Computed values

cubic perovskite cesium trichlorostannate / LAK / calculated energy band gap 1.03 eV; vs observed: band gap 2.83 eV (cubic perovskite, powder, 300 K, UV-visible diffuse reflectance)
bismuth trisulfide (Bi2S3), isolated sheet / SCAN / calculated energy band gap 1.34 eV
ordered ZrS0.5Se1.5 (space group P3m1) / HSE06@PBE / calculated energy band gap 1.01 eV
ordered Ga0.5Al0.5Sb0.5As0.5 (space group Pm), 1/1 superlattice / DFT-PBEsol (remark: doubtful: the gap is so narrow that the bands may be crossed or inverted) / calculated energy band gap 0.06 eV
ordered Hg0.5Zn0.5S (space group P63mc) / HSE06@PBE / calculated energy band gap 1.43 eV
SnS2, sheet, two layers, turned 180°, S over Sn / MS2 / calculated energy band gap 1.84 eV
HgZnTeSe (space group R3m) / r²SCAN+SOC / calculated energy band gap 0.00 eV
Bi2Te2S, isolated sheet, bilayer, parallel stacking, Te over Te / PBE+D3(BJ) / calculated energy band gap 0.75 eV
WSeTe, isolated sheet / DFT-HSE06 / calculated energy band gap 1.93 eV
scandium gallium aluminum oxide (ScGaAl2O6) (space group Cm), 2/2 superlattice / DFT-PBE / calculated energy band gap 3.70 eV
bismuthyl chloride (BiOCl) (space group P4/nmm) / TPSS / calculated energy band gap 2.65 eV; vs observed: band gap 3.19 eV (indirect)
PbBr2, sheet, two layers, turned 180°, Br over Pb / HSE06@PBE / calculated energy band gap 3.53 eV
lithium copper titanium sulfide (Li2Cu2TiS4) (space group Cm), 2/2 superlattice / PBE+rVV10L / calculated energy band gap 1.50 eV
ordered TiTa0.5Nb0.5Cu2 (space group P4/mmm) / DFT-r2SCAN / calculated energy band gap 0.00 eV
NaLiTe (space group P4/nmm) / DFT-HSE06 / calculated energy band gap 3.16 eV
Bi2Te3, sheet, two layers, parallel, Te over a deeper Te / RPBE+D3 / calculated energy band gap 0.67 eV
Zn6SSe5 (space group Cm) / HSE06@PBE / calculated energy band gap 2.41 eV
ordered In0.75Ga0.25P (space group R3m) / PBE+D3(BJ) / calculated energy band gap 0.52 eV; vs observed: In0.75Ga0.25P (P63mc): band gap 1.6 eV (nanostructure, 10 K, photoluminescence assigned to band-to-band emission)
ZnHgHf2O6 (space group R-3), 2 + 2 superlattice / PBE0@PBE / calculated energy band gap 4.24 eV
aluminum lanthanum yttrium oxide (Al2LaYO6) (space group R32), 1/1 superlattice / HSE06@PBE / calculated energy band gap 6.69 eV
orthorhombic iron diselenide / GW (G0W0 from PBE) / calculated energy band gap 0.64 eV; vs observed: band gap 0.9 eV
indium aluminum oxide (InAlO3), isolated sheet / r²SCAN+D4 / calculated energy band gap 1.02 eV
In2GaAlAs2P2 (space group Cm), 2 + 2 superlattice / PBE0 / calculated energy band gap 2.17 eV
Al (space group Fm-3m) / DFT-PBEsol / calculated energy band gap 0.00 eV; vs observed: band gap 0 eV (a metal, no gap)
ordered Sc0.5Al0.5N (space group P3m1) / MS2 / calculated energy band gap 3.49 eV
Sn2GeSiO8 (space group Cmmm) / SCAN / calculated energy band gap 2.17 eV
ordered GaSe0.5S0.5, isolated sheet, bilayer, 180° twist, S on top of Ga / r²SCAN+D3(BJ) / calculated energy band gap 2.12 eV
Zn4S2SeTe (space group Pm) / PW91 / calculated energy band gap 0.83 eV
ordered Cs0.5Rb0.5O (space group Pmmn), 1/1 superlattice / DFT-PBE / calculated energy band gap 1.82 eV
sodium silver selenide (NaAgSe) (space group P4/nmm), 1/1 superlattice / GW (G0W0 from PBE) / calculated energy band gap 0.91 eV
GeSc2Se2Te2, isolated sheet, bilayer, parallel stacking, Se over Te / rev-vdW-DF2 / calculated energy band gap 0.00 eV
tantalum vanadium nitride (TaVN2) (space group Imm2) / revPBE / calculated energy band gap 0.00 eV